DFT results

formula; space group; observed; functional; remark; incompressibility [GPa]
tetragonal CeCu₂Si₂; I4/mmm; bulk modulus 125 GPa; r²SCAN, Reuss's bound at 300 K; -; 108
hexagonal Cr₂GaC (chromium gallium carbide); P6₃/mmc; bulk modulus 188 GPa (MAX phase); GGA-PBEsol; -; 193
tetragonal thallium indium diselenide; I4/mcm; -; r²SCAN; -; 27
orthorhombic Mg₁₀Si₃O₁₄(OH)₄; Pnn2; Mg10Si3O14(OH)4 (superhydrous phase B, Pnnm): bulk modulus 132.2 GPa (300 K, Birch-Murnaghan fit, pressure derivative fixed at 5.8, in situ X-ray diffraction); AM05; -; 139
B2 MgAg; Pm-3m; bulk modulus 66.2 GPa (single crystal, 250 K, adiabatic); PBE+D3; -; 75
Ag; Fm-3m; bulk modulus 102 GPa (fcc, 298 K, from elastic constants); HSE06+D3; -; 116
rock-salt potassium fluoride; -; bulk modulus 29.3 GPa (NaCl type, mean cation polyhedral modulus, equals crystal's by symmetry); GGA-PBEsol; -; 33
GdB6; Pm-3m; bulk modulus 190 GPa (single crystal, 298 K, X-ray compression); vdW-DF2; -; 161
tetragonal HoVO₄ (holmium orthovanadate); I4₁/amd; bulk modulus 143 GPa (powder, high-pressure X-ray diffraction in argon); rVV10; -; 138
Mg3Al2Si3O12; Ia-3d; bulk modulus 176.6 GPa (pyrope, adiabatic); SCAN; -; 180
skutterudite cobalt triarsenide; -; bulk modulus 101 GPa (skutterudite); LDA; -; 138
cubic Eu₃Fe₅O₁₂ (europium iron garnet); Ia3̄d; bulk modulus 155 GPa (garnet, single crystal, 298 K, from single-crystal stiffnesses); r²SCAN+rVV10; -; 158
NaCl (table salt); -; bulk modulus 24 GPa (rock salt); SCAN; -; 31
orthorhombic InVO₄ (indium vanadate); Cmcm; bulk modulus 69 GPa (powder, synchrotron X-ray diffraction in a diamond-anvil cell); r²SCAN, Reuss's bound, as under hydrostatic pressure; -; 81
calcium magnesium orthosilicate olivine; -; bulk modulus 113 GPa (monticellite, single crystal, pressure derivative assumed 4, static compression XRD); BEEF-vdW; -; 97
hcp Re; P63/mmc; bulk modulus 372 GPa (hcp, earlier compression experiment); revTPSS; -; 401
cubic EuO (europium(II) oxide); Fm3̄m; bulk modulus 107 GPa; r²SCAN+D4; -; 107
dimorphite (tetraarsenic trisulfide); Pnma; bulk modulus 17 GPa (dimorphite, isothermal, static compression); BEEF-vdW; -; 4
Ti2GeC MAX phase; P63/mmc; bulk modulus 211 GPa (MAX phase); HSE06; -; 173
hexagonal V₂GeC; P6₃/mmc; bulk modulus 165 GPa (MAX phase); HSEsol; -; 229
smithsonite (zinc carbonate); R3̄c; bulk modulus 124 GPa; HSEsol; -; 141
rock-salt magnesium sulphide; -; bulk modulus 78.9 GPa; LAK; -; 81
samarium orthoaluminate perovskite; -; bulk modulus 198 GPa (orthorhombic perovskite, Brillouin scattering); vdW-DF-cx; -; 193
cubic barium titanium oxide; Pm3̄m; bulk modulus 200 GPa (cubic perovskite); PBE+D3; -; 171
calcite-type cobalt(II) carbonate; -; bulk modulus 125 GPa (calcite structure, powder, 300 K, high-pressure energy-dispersive XRD); AM05, Reuss's bound, as under hydrostatic pressure; -; 125
hexagonal close-packed zinc; -; bulk modulus 72 GPa (hcp); PBEsol, Reuss's bound, as under hydrostatic pressure; -; 77
MnSiO3; P21/c; bulk modulus 102 GPa (clinopyroxene P21/c); r²SCAN+U, Reuss's bound, as under hydrostatic pressure; -; 69
L12 NbRh₃; -; -; BLYP; -; 220
rhombohedral BFO; -; bulk modulus 100 GPa (powder, synchrotron XRD in a diamond anvil cell at room temperature); GGA-PBE; -; 94
kagome CsTi₃Bi₅; -; -; PBE+D3, Reuss's bound, as under hydrostatic pressure; -; 26
brucite magnesium dihydroxide; -; bulk modulus 39.6 GPa (brucite); vdW-DF3-opt2; -; 54
KPb2Cl5; P21/c; -; optB88-vdW; it relaxed far from the starting structure; 28